We ran HSE on phosphorus trichloride (PCl₃) (Pnma, no. 62) and found that its theoretical min. direct gap is 4.99 eV. When La₃Bi₅O₈I₈ (Cmm2, no. 35) is calculated with HSE, the theoretical min. direct gap is 3.19 eV. When iridium(IV) sulfide (IrS₂) (Pnma, no. 62) is calculated with HSE, the theoretical min. direct gap is 1.18 eV. In the lab, IrS2 (Pnma) shows an optical gap of 0.9 eV (300 K, direct). When niningerite (magnesium sulphide) is calculated with HSE, the theoretical min. direct gap is 4.93 eV. We ran HSE on CsNaTeOF6 (Cmc21) and found that its theoretical min. direct gap is 4.68 eV and its bandgap calculated with spin–orbit coupling (SOC) is 4.68 eV. When Ba₁₁Hf₅S₂₃ (P1̄, no. 2) is calculated with HSE, the theoretical min. direct gap is 1.64 eV. We ran HSE on KTl₃V₂O₇ (P3, no. 143) and found that its theoretical min. direct gap is 3.25 eV and its bandgap calculated with spin–orbit coupling (SOC) is 3.00 eV. When KLiO (Cmce, no. 64) is calculated with HSE, the theoretical min. direct gap is 4.00 eV, the ρ_calc is 2.33 g/cm^3 and the E_hull (compound itself excluded from the hull) is 7 meV per atom. We ran HSE on NaAc₃CdO₆ (R3̄c, no. 167) and found that its theoretical min. direct gap is 4.52 eV. When ScGaWO₆ (C2/c, no. 15) is calculated with r²SCAN, the theoretical min. direct gap is 3.55 eV. When GaAlO₃ (Pna2₁, no. 33) is calculated with HSE, the theoretical min. direct gap is 5.51 eV and the bandgap calculated with spin–orbit coupling (SOC) is 5.46 eV. In the lab, GaAlO3 (alloy, R-3c) shows a band gap of 6.45 eV (film, XPS energy-loss onset). When AgMg2GaSe4 (I-42m) is calculated with HSE, the theoretical min. direct gap is 2.53 eV and the bandgap calculated with spin–orbit coupling (SOC) is 2.45 eV. We ran HSE06+D3 on GaSn₃I₅Cl₄ (P3̄, no. 147) and found that its theoretical min. direct gap is 2.67 eV, its bandgap calculated with spin–orbit coupling (SOC) is 2.47 eV, its ρ_calc is 4.31 g/cm^3 and its E_hull (compound itself excluded from the hull) is 49 meV per atom. We ran r²SCAN0 on BaMgH₃F (Pnma, no. 62) and found that its theoretical min. direct gap is 5.24 eV, its ρ_calc is 3.20 g/cm^3 and its E_hull (compound itself excluded from the hull) is 134 meV per atom. When Cs₂Rb₂BaSrTh₂O₈ (P2, no. 3) is calculated with HSE, the theoretical min. direct gap is 4.40 eV and the bandgap calculated with spin–orbit coupling (SOC) is 4.17 eV. When Cs₂HfI₄Br₂ (C2/m, no. 12) is calculated with HSE, the theoretical min. direct gap is 3.11 eV and the bandgap calculated with spin–orbit coupling (SOC) is 2.95 eV. We ran r²SCAN on AgAl(CO₃)(OH)₂ (Imma, no. 74) and found that its theoretical min. direct gap is 3.07 eV. When LiLa₂CoO₆ (I4/m, no. 87) is calculated with HSE, the theoretical min. direct gap is 1.60 eV. We ran r²SCAN+U on vanadium(II) phosphate (V₃(PO₄)₂) (Pca2₁, no. 29) and found that its theoretical min. direct gap is 2.66 eV. When LaYO₂(CN₂) (Pbam, no. 55) is calculated with HSE, the theoretical min. direct gap is 4.51 eV. When RbInO₂ (C2/c, no. 15) is calculated with HSE, the theoretical min. direct gap is 3.37 eV. We ran HSE on CaZrN₂ (C2/c, no. 15) and found that its theoretical min. direct gap is 1.28 eV and its bandgap calculated with spin–orbit coupling (SOC) is 1.26 eV. We ran HSE on lanthanum vanadate (LaVO₄) (I4₁/a, no. 88) and found that its theoretical min. direct gap is 4.91 eV, its ρ_calc is 5.25 g/cm^3 and its E_hull (compound itself excluded from the hull) is 41 meV per atom. We ran r²SCAN+U on Y₄Cu₂O₉ (P4̄2₁c, no. 114) and found that its theoretical min. direct gap is 1.17 eV. We ran HSE on Cu₂ZnIn₂S₅ (Cm, no. 8) and found that its theoretical min. direct gap is 1.19 eV, its bandgap calculated with spin–orbit coupling (SOC) is 1.19 eV, its ρ_calc is 4.55 g/cm^3 and its E_hull (compound itself excluded from the hull) is 12 meV per atom. We ran HSE on cadmium hafnate (CdHfO₃) (R3̄, no. 148) and found that its theoretical min. direct gap is 4.75 eV. When LiMg5Nb5O17(SO4) (P1) is calculated with r²SCANh, the theoretical min. direct gap is 5.01 eV, the ρ_calc is 3.83 g/cm^3 and the E_hull (compound itself excluded from the hull) is 95 meV per atom. We ran HSE on Ho₂GeO₅ (P2₁/c, no. 14) (remark: 4f levels left out) and found that its theoretical min. direct gap is 5.62 eV and its bandgap calculated with spin–orbit coupling (SOC) is 5.60 eV. When Ca2TiVO6 (P21/c) is calculated with HSE, the theoretical min. direct gap is 2.13 eV, the ρ_calc is 4.19 g/cm^3 and the E_hull (compound itself excluded from the hull) is 18 meV per atom. When Si₆C₆H₇ (Cm, no. 8) is calculated with HSE, the theoretical min. direct gap is 4.34 eV. When Ca2CdO3 (C2/m) is calculated with HSE, the theoretical min. direct gap is 4.21 eV and the bandgap calculated with spin–orbit coupling (SOC) is 3.94 eV. We ran r²SCAN+U on CuNbO₃ (P1̄, no. 2) and found that its theoretical min. direct gap is 1.76 eV. When CuNbO3 (C2/m) is measured, the smallest direct gap is 2.09 eV (powder, diffuse reflectance).